SnF2 (P41212)
functional: DFT (PBE)
relative permittivity εr (electronic contribution, averaged over directions): 3.211
mean long-wavelength refractive index: 1.792
Δn (ne − no): 0.008

α-GeSe (Pnma), sheet, 4 layers
functional: revPBE
ionization energy: 4.41 eV
experiment: GeSe (orthorhombic (GeS-type, Pnma)): ionisation energy 5.47 eV (photoemission)

Mn2CaPAs (11-20) (P3m1), 3.7 Å thin film
functional: DFT-LDA
calculated band gap Eg: 0.00 eV

ordered W0.5Mo0.5S2 (P-3m1), neutral vacancy on the sulfur sublattice (site 1 of 4), 48-atom supercell
functional: PBE+D3(BJ)
mean radial displacement of the defect's first coordination shell (positive outward): -0.046 Å
displacement d_max of the most displaced host atom: 0.052 Å

LaSbTe (P4/nmm)
functional: DFT (PBEsol)
ΔHf: -1.29 eV atom⁻¹

Hf6SnSiO16 (C2/m)
functional: DFT (PBE)
effective mass of electrons: 0.52 mₑ

BN (F-43m), (110) surface, 6.4 Å film
functional: MACE-MPA-0 (machine-learned potential)
specific surface energy: 2.82 J/m^2

ordered ZrPCl0.5Br0.5, germanium replacing phosphorus (site 1 of 2) in a sheet, biaxial strain ε∥ = -2%, Ge doping level 12.5%
functional: DFT (PBEsol)
remark: doubtful
WF: 4.04 eV

γ-HMnO2 (P21/c)
functional: HSE06 hybrid DFT
remark: not the ground state
calculated largest energy gap near the Fermi level: 1.880 eV
calculated energy gap between occupied and unoccupied states: 1.880 eV
largest atomic spin magnetic moment: 3.818 Bohr magnetons

ThScAs2 (P4/mmm)
functional: DFT (PBEsol)
max. Γ phonon freq. (computed cell): 227.2 cm⁻¹
mixing enthalpy with respect to Fm-3m ThAs and Fm-3m ScAs: 101.5 meV per atom

ordered SnS0.5Se1.5 (Pm), freestanding sheet, layer count 2
functional: PBEsol+D3
remark: doubtful
electron affinity: 5.29 eV

SnTiO4 (010) (Cmmm), 10.1 Å thin film
functional: SCAN
calculated minimum direct band gap: 1.928 eV

Hf3SrBa2O9 (Cmmm)
functional: MACE-MPA-0 (machine-learned potential)
ΔHf: -3.52 eV atom⁻¹

In3PAsSb (100) (Imm2), 11.1 Å thin film
functional: r2SCAN meta-GGA
electron affinity: 4.18 eV

HfZrCN (P4/mmm), (110) surface, 4.6 Å film
functional: DFT (PBE)
density of states within about 0.2 eV of the Fermi energy: 0.309 states/eV per atom

ordered PbTe0.75Se0.25, freestanding sheet
functional: DFT (PBEsol)
ΔHf: -0.28 eV atom⁻¹